Computed values

With PBEsol, we obtain for Fe1 Rh1 Ti2 (Fm-3m, no. 225) a heat of formation of -0.6 eV per atom.

With LDA, we obtain for Al4 Gd1 In2 Y1 (P4/mmm, no. 123) (1 + 1 superlattice) a DOS near EF (about ±0.4 eV) of 0.459 states/eV per atom, a spin polarisation near the Fermi level of -20.68 % and a highest spin magnetic moment among all atomic sites of 6.935 Bohr magnetons.

With PBEsol, we obtain for Al2 Hg1 Ni3 (P4/mmm, no. 123) a heat of formation of -0.4 eV per atom.

With PBEsol+SOC, we obtain for Au4 Fe1 Ni2 Ru1 (P4mm, no. 99) (1 + 1 superlattice) a total magnetic moment per atom of 0.4 μ_B/atom.

Calculations on anti-CdI2-type Ta2C with MACE-MPA-0 (machine-learned potential) yield a cell volume per atom of 14 A^3/atom. Experimentally, Ta2C (P-3m1) has a volume of 13.77 Å³/atom (293 K, diffraction).

Calculations on As2 Mg1 (I4_122, no. 98) with HSEsol yield a cell volume per atom of 23 A^3/atom.

Calculations on Mo3MnIn2C2 (P3m1) with PET-OMat-S (machine-learned potential) yield a cell volume per atom of 14 A^3/atom.

With r2SCAN, we obtain for Mg1 Ni1 Pd1 Si2 Sr1 (P2/c, no. 13) (2 + 2 superlattice) a heat of formation of -0.6 eV per atom.